G0W0+BSE run on Al₂SeSBr₂ [Pm] finished: reflectance at 589 nm = 12.16 %, refractive index at 589 nm = 2.071
LDA run on nickel tin antimonide NiSnSb₂ [P3m1] finished: reflectance at 589 nm = 51.98 %, refractive index at 589 nm = 2.674, extinction coefficient κ (λ = 589 nm) = 2.963, refractive index at 193 nm = 0.918, extinction coefficient κ (λ = 193 nm) = 1.889
optPBE-vdW run on intermetallic W₆SnPb [Pm3̄], 1/1 superlattice finished: reflectance at 589 nm = 56.74 %, refractive index at 589 nm = 4.479, extinction coefficient κ (λ = 589 nm) = 3.376, refractive index at 193 nm = 2.061, extinction coefficient κ (λ = 193 nm) = 2.605
HSE06+BSE run on ordered Sn₀.₅Ge₀.₅O₂ [Cmmm] finished: reflectance at 589 nm = 12.06 %, refractive index at 589 nm = 2.064
r2SCAN run on intermetallic W₃Pb [Pm3̄n] finished: reflectance at 589 nm = 55.03 %, refractive index at 589 nm = 4.560, refractive index at 193 nm = 1.859, extinction coefficient κ (λ = 193 nm) = 2.358
TPSS run on c-TiS₂ finished: reflectance at 589 nm = 35.78 %, refractive index at 589 nm = 2.350, extinction coefficient κ (λ = 589 nm) = 1.848, refractive index at 193 nm = 1.039, extinction coefficient κ (λ = 193 nm) = 1.518; vs measured: TiS2 (P-3m1): refractive index = 3.7
LDA run on manganese platinum selenide MnPtSe₄ [C2/m] finished: reflectance at 589 nm = 54.97 %, refractive index at 589 nm = 3.427, extinction coefficient κ (λ = 589 nm) = 3.293, refractive index at 193 nm = 1.409, extinction coefficient κ (λ = 193 nm) = 1.437
MS-PBEl run on niobium silicide Nb₃Si [Pmmn] finished: reflectance at 589 nm = 60.83 %, refractive index at 589 nm = 3.625, extinction coefficient κ (λ = 589 nm) = 3.954, refractive index at 193 nm = 1.543, extinction coefficient κ (λ = 193 nm) = 2.634
PBEsol run on ordered K₀.₅Na₀.₅NbO₃ [P4mm], 1/1 superlattice finished: reflectance at 589 nm = 20.91 %, refractive index at 589 nm = 2.685, extinction coefficient κ (λ = 589 nm) = 0.000, refractive index at 193 nm = 1.214, extinction coefficient κ (λ = 193 nm) = 0.401; vs measured: K0.5Na0.5NbO3 (alloy, Amm2): refractive index = 2.23 (film, at 670 nm, along c, 298 K, approximate value, waveguide refractometry)
MS-PBEl run on intermetallic AlGaSnBi₂ [P4/mmm], 2/2 superlattice finished: reflectance at 589 nm = 82.23 %, refractive index at 589 nm = 1.904, extinction coefficient κ (λ = 589 nm) = 5.868, refractive index at 193 nm = 0.349, extinction coefficient κ (λ = 193 nm) = 2.083
PBEsol run on InAl₂NAs₂ [P3m1] finished: reflectance at 589 nm = 30.28 %, refractive index at 589 nm = 3.388, extinction coefficient κ (λ = 589 nm) = 0.429, refractive index at 193 nm = 1.546, extinction coefficient κ (λ = 193 nm) = 2.480
EV93 run on sodium niobium oxide NaNbO₃ [P4mm] finished: reflectance at 589 nm = 17.35 %, refractive index at 589 nm = 2.428, extinction coefficient κ (λ = 589 nm) = 0.000, refractive index at 193 nm = 0.996, extinction coefficient κ (λ = 193 nm) = 1.108
LDA run on intermetallic YbPd₂Pt [P4/mmm] finished: reflectance at 589 nm = 47.44 %, refractive index at 589 nm = 3.706, extinction coefficient κ (λ = 589 nm) = 2.461, refractive index at 193 nm = 1.322, extinction coefficient κ (λ = 193 nm) = 2.080
PBEsol run on intermetallic PtMg₃ [Pm3̄m] finished: reflectance at 589 nm = 83.14 %, refractive index at 589 nm = 0.810, extinction coefficient κ (λ = 193 nm) = 1.466
CAM-B3LYP run on Cd4SeTe3 [R3m] finished: reflectance at 589 nm = 16.84 %, refractive index at 589 nm = 2.392, extinction coefficient κ (λ = 589 nm) = 0.000, refractive index at 193 nm = 2.869, extinction coefficient κ (λ = 193 nm) = 1.262
rMS-RPBEl run on ordered AlP₀.₅Sb₀.₅ [R3̄m] finished: reflectance at 589 nm = 42.37 %, refractive index at 589 nm = 3.880, extinction coefficient κ (λ = 589 nm) = 1.765, refractive index at 193 nm = 0.778, extinction coefficient κ (λ = 193 nm) = 2.626
PBEsol run on ordered Hg₀.₇₅Zn₀.₂₅Se₀.₂₅S₀.₂₅Te₀.₅ [P3m1], 3/3 superlattice finished: reflectance at 589 nm = 33.02 %, refractive index at 589 nm = 3.495, extinction coefficient κ (λ = 589 nm) = 0.816, refractive index at 193 nm = 1.635, extinction coefficient κ (λ = 193 nm) = 2.022
r2SCAN run on MgCu2SnSe4 [P-42m] finished: reflectance at 589 nm = 22.72 %, refractive index at 589 nm = 2.585, extinction coefficient κ (λ = 589 nm) = 0.727, refractive index at 193 nm = 2.425, extinction coefficient κ (λ = 193 nm) = 1.835
PBEsol run on intermetallic LaCePt₈ [P4/nmm], 2/2 superlattice finished: reflectance at 589 nm = 59.48 %, refractive index at 589 nm = 3.763, extinction coefficient κ (λ = 589 nm) = 3.803, refractive index at 193 nm = 1.323, extinction coefficient κ (λ = 193 nm) = 2.054
PBEsol run on Sr₂MnZnO₂SeS [P3m1], 1/1 superlattice finished: reflectance at 589 nm = 19.61 %, refractive index at 589 nm = 2.586, extinction coefficient κ (λ = 589 nm) = 0.088, refractive index at 193 nm = 2.248, extinction coefficient κ (λ = 193 nm) = 1.524
r2SCAN run on KTaO3 [Pm-3m] finished: reflectance at 589 nm = 16.08 %, refractive index at 589 nm = 2.339, extinction coefficient κ (λ = 589 nm) = 0.000; vs measured: refractive index = 2.2256 (single crystal, at 633 nm, refractive index at 1539 nm)
PBEsol run on intermetallic YbPtPb₂ [P4/mmm] finished: reflectance at 589 nm = 71.61 %, refractive index at 589 nm = 1.865, extinction coefficient κ (λ = 589 nm) = 4.250, refractive index at 193 nm = 1.237, extinction coefficient κ (λ = 193 nm) = 1.631
SOGGA run on Ni4Si [Cmmm] finished: reflectance at 589 nm = 58.09 %, refractive index at 589 nm = 2.428, extinction coefficient κ (λ = 589 nm) = 3.379, refractive index at 193 nm = 1.272, extinction coefficient κ (λ = 193 nm) = 1.944
WC run on intermetallic Nb₂Pd [I4/mcm] finished: reflectance at 589 nm = 64.81 %, refractive index at 589 nm = 3.144, extinction coefficient κ (λ = 589 nm) = 4.309, refractive index at 193 nm = 1.203, extinction coefficient κ (λ = 193 nm) = 2.128
optPBE-vdW run on barium gold arsenide BaAuAs [P6₃/mmc] finished: reflectance at 589 nm = 52.50 %, refractive index at 589 nm = 3.599, extinction coefficient κ (λ = 589 nm) = 3.026, refractive index at 193 nm = 1.492, extinction coefficient κ (λ = 193 nm) = 1.780
AM05 run on intermetallic Zr₂FeZn [P4/mmm] finished: reflectance at 589 nm = 56.35 %, refractive index at 589 nm = 3.502, extinction coefficient κ (λ = 589 nm) = 3.438, refractive index at 193 nm = 1.182, extinction coefficient κ (λ = 193 nm) = 2.267
PBEsol run on YLuBiO2 [Cmmm], 1 + 1 superlattice (remark: doubtful) finished: reflectance at 589 nm = 13.73 %, refractive index at 589 nm = 2.168, extinction coefficient κ (λ = 589 nm) = 0.128
PBEsol run on intermetallic NbCo₄Cu [F4̄3m] finished: reflectance at 589 nm = 62.63 %, refractive index at 589 nm = 3.327, refractive index at 193 nm = 0.947
G0W0+BSE run on Al₂SeSBrCl [Pm], 2/2 superlattice finished: reflectance at 589 nm = 11.38 %, refractive index at 589 nm = 2.018
PBEsol run on Mo4Rh2CoNi [P21/m], 2 + 2 superlattice finished: reflectance at 589 nm = 64.03 %, refractive index at 589 nm = 4.625, extinction coefficient κ (λ = 589 nm) = 4.449, refractive index at 193 nm = 0.998, extinction coefficient κ (λ = 193 nm) = 2.781
G0W0+BSE run on post-perovskite MgGeO3 [Cmcm] finished: reflectance at 589 nm = 9.569 %, refractive index at 589 nm = 1.896; vs measured: MgGeO3 (phase not stated): refractive index = 1.755 (at 589 nm, middle principal value)
r2SCAN run on ordered Ta₀.₅Nb₀.₅MnNi₂ [P4/nmm], 2/2 superlattice finished: reflectance at 589 nm = 54.49 %, refractive index at 589 nm = 4.285, extinction coefficient κ (λ = 589 nm) = 3.119, refractive index at 193 nm = 0.937, extinction coefficient κ (λ = 193 nm) = 2.362